First-principles data

We ran r2SCAN+U on a random alloy of Ni0.375Cu0.625WO4 [P2/c] and found that its mean atomic volume is 10.9 A^3/atom.

We ran DFT (r2SCAN) on Bi4FeS7 [C2/m] and found that its mean atomic volume is 24.5 A^3/atom. In the lab, Bi4FeS7 (C2/m) shows a volume of 24.51 Å³/atom (293 K, diffraction).

When a disordered solid solution of PdxNi1−xTe2 (x = 0.25) [P-3m1] is calculated with r2SCAN+rVV10, the mean atomic volume is 23.1 A^3/atom.

When a random alloy of Ti1.476Hf0.524Cu [I4/mmm] is calculated with DFT (r2SCAN), the mean atomic volume is 16.1 A^3/atom.

When wolframite nickel tungsten oxide is calculated with r2SCAN+U, the mean atomic volume is 10.7 A^3/atom. Measurements on it find a volume of 10.65 Å³/atom (diffraction).

When C40 TaSi2 [P6422] is calculated with DFT (r2SCAN), the mean atomic volume is 14.4 A^3/atom. When it is measured, the volume is 14.47 Å³/atom (diffraction).

We ran DFT (r2SCAN) on TbMo6S8 [R-3] and found that its mean atomic volume is 18.2 A^3/atom.

We ran r2SCAN+rVV10 on a random alloy of Si0.625Cr0.375Se2 [P21/c] and found that its mean atomic volume is 26.9 A^3/atom.

We ran DFT (r2SCAN) on a disordered solid solution of NbxGd1−xB2 (x = 0.75) [P6/mmm] and found that its mean atomic volume is 9.9 A^3/atom.

We ran r2SCAN+rVV10 on a random alloy of Pb0.756Zn0.244Se [Fm-3m] (remark: The cell didn't keep the structure that is given, since its atoms moved up to 1.0 Å from their sites, so its values are those of a distorted form) and found that its mean atomic volume is 27.5 A^3/atom.

We ran DFT (r2SCAN) on Ag3SnP7 [P2_1/m] and found that its mean atomic volume is 20.1 A^3/atom. Experimentally, it has a volume of 19.82 Å³/atom (diffraction).

We ran DFT (r2SCAN) on a disordered solid solution of YVxP1−xO4 (x = 0.5) [I4_1/amd] and found that its mean atomic volume is 12.6 A^3/atom.

When ZrMn2 [P6_3/mmc] is calculated with DFT (r2SCAN), the mean atomic volume is 16.6 A^3/atom.

When LiCuCO3 [P2_1/c] is calculated with DFT (r2SCAN), the mean atomic volume is 9.7 A^3/atom.

When SnV3O9 [Cc] is calculated with r2SCAN+U, the mean atomic volume is 16.2 A^3/atom.

When cubic boron monophosphide is calculated with DFT (r2SCAN), the mean atomic volume is 11.7 A^3/atom. Experiment gives it a volume of 11.77 Å³/atom (diffraction).